DFT results

formula; space group; system; functional; remark; result; measured
IrPdNi2Si4; Pm; -2% biaxial strain in the (010) plane; DFT-PBE; -; near-Fermi-level density of states (DOS, window half-width ≈ 0.2 eV) 0.291 states/eV per atom; -
stannite copper iron tin sulfide; -; -; DFT-r2SCAN; -; magnetic moment 0.50 μ_B/atom; -
AlGaP2; P3m1; -; DFT-PBE; -; "lowest q = 0 optical phonon frequency ν_opt (minus sign if imaginary) 92.69 cm^-1; mean clamped-ion dielectric constant 9.302"; -
AlLiNbO6Sc; Pm; -; MACE-MPA-0+D3(BJ) (machine-learned potential); -; enthalpy of formation -2.98 eV per atom; -
As3CoO9Rb; P1; -; PBE+U; -; enthalpy of formation -1.71 eV per atom; -
Al3O6Y; Pm; -; rSCAN; -; orientationally averaged effective hole mass (harmonic average) 2.720 m₀; -
Ge3Ni3PtSi; Pm; (001) biaxial strain, ε = -2%; DFT-PBEsol; -; "lattice parameter a 5.255 Å; lattice parameter b 3.406 Å; unit cell dimension c 5.952 Å; ρ 9.619 g cm⁻³; ⟨dNN⟩ 2.330 Å; distance from silicon to the closest atom in its first coordination shell 2.227 Å"; -
HfO6Pb2Zr; Pmm2; ε_[001] = +0.8%, uniaxial; DFT-PBE; -; "energy relative to the unstrained structure 0.237 meV per atom; uniaxial stress (tension positive) 0.801 GPa"; -
La2YLuO6; P3m1; -; B3LYP; -; calculated E_gap 6.05 eV; -
In5Ni6Pd; Imm2; (001) biaxial strain, ε = +2%; DFT-PBEsol; -; "near-Fermi-level density of states (DOS, window half-width ≈ 0.4 eV) 0.635 states/eV per atom; energy relative to the unstrained structure 7.731 meV per atom; mean in-plane stress (negative in compression) 3.695 GPa"; -
Zr3Si5C8; P-4; +1% biaxial strain in the (100) plane; DFT-PBE; -; orientationally averaged effective hole mass (harmonic average) 0.731 m₀; -
CoCuNiSn; P21/m; ε_[001] = +1.5%, uniaxial; DFT (LDA); -; magnetic moment 0.27 μ_B/atom; -
beta-Ge3N4; P63/m; started as P63; DFT-PBE; -; "lowest q = 0 optical phonon frequency ν_opt (minus sign if imaginary) 105.4 cm^-1; mean clamped-ion dielectric constant 5.206; direction-averaged n(0) 2.282"; Ge3N4 (Fd-3m): refractive index = 2.4 (Brillouin scattering combined with laser ultrasonics)
alpha-silicon nitride; -; ε_[11-20] = -1.6%, uniaxial; PET-OMat-S (machine-learned potential); -; "energy relative to the unstrained structure 2.818 meV per atom; uniaxial stress (tension positive) -5.356 GPa"; -
CFeMn2Sn; P4/mmm; under 8 GPa pressure; DFT-PBE; -; "lattice parameter a 3.825 Å; unit cell dimension c 3.848 Å; ρ 8.745 g cm⁻³; ⟨dNN⟩ 2.073 Å; distance from iron to the closest atom in its first coordination shell 1.924 Å; maximum first-shell bond length around iron 1.924 Å"; -
Ag2Au3Sn; C2/m; -; PET-OMat-S (machine-learned potential); -; atomic volume 19.0 Å^3/atom; -
GeSiV6; Pm-3; ε_[001] = +1%, uniaxial; DFT-PBE; -; "near-Fermi-level density of states (DOS, window half-width ≈ 0.2 eV) 1.405 states/eV per atom; energy relative to the unstrained structure 0.501 meV per atom; uniaxial stress (tension positive) 1.729 GPa"; -
PdCo3; P4/mmm; -; DFT-PBEsol; -; "ρ 10.15 g cm⁻³; ⟨dNN⟩ 2.464 Å; lattice parameter a 2.571 Å; unit cell dimension c 7.007 Å; average nearest-neighbor distance at the 12-coordinate Co site 2.520 Å"; -
BaN2Si; R3m; -; PBE+D3(BJ); doubtful: the cell is unstable against strain in DFT; "C11 141.6 GPa; C12 80.20 GPa; C13 32.12 GPa; C33 233.1 GPa; C44 -24.92 GPa"; -
Pt2NCl; P42; -; DFT-PBE; -; enthalpy of formation 0.38 eV per atom; -
CuNiSn2; P-3m1; -; DFT-PBEsol; -; enthalpy of formation -0.19 eV per atom; -
CrO2Pt; C2/m; (010) biaxial strain, ε = -1%; CHGNet 0.3.0 (machine-learned potential); -; atomic volume 11.7 Å^3/atom; -
ZrSi3O8; Pmmm; -; DFT-PBEsol; -; atomic volume 9.2 Å^3/atom; -
NbNi12In3; P4/mmm; -; DFT-PBE; -; "lattice parameter a 3.714 Å; unit cell dimension c 14.87 Å"; -